crystal	space group	case	functional	volume per atom [Å³ per atom]	expt.
HfNi4Sn	F-43m	+1% biaxial strain in the (001) plane	r2SCAN	13.4	-
W2MoGeSi5	Cm	+0.75% biaxial strain in the (001) plane	PBE	14.1	-
Ba₂TiSnO₆	P4/mmm	-1% isotropic strain within the (001) plane	SevenNet-l3i5 (machine-learned potential)	13.7	-
MgPbPt6O8	Pm-3	-	MACE-MPA-0 (machine-learned potential)	12.4	-
Pb₃Hg₃S₂Se₄	P4mm	-	PET-OMat-S (machine-learned potential)	26.6	-
Sr2HfSnO6	P4/m	-	MACE-MPA-0 (machine-learned potential)	13.8	-
InAlSb2	Cm	+0.75% biaxial strain in the (010) plane	PBEsol	32.1	-
EuNi₃Ge₂	P6/mmm	-	PBE+U	15.9	-
FeRuCo₂Ni₂	Pm	under uniaxial strain of -1% in the [010] direction	PBE	11.5	-
Mo₆C₅	C2/m	-	LAK	11.7	-
HgZn₃S₂Se₂	Amm2	+2% isotropic strain within the (010) plane	Stillinger-Weber (force field)	23.2	-
CaCd2As2	P-3m1	-0.5% biaxial strain in the (0001) plane	SevenNet-0 (machine-learned potential)	24.9	unstrained CaCd2As2 (P-3m1): volume = 23.99 Å³/atom (diffraction)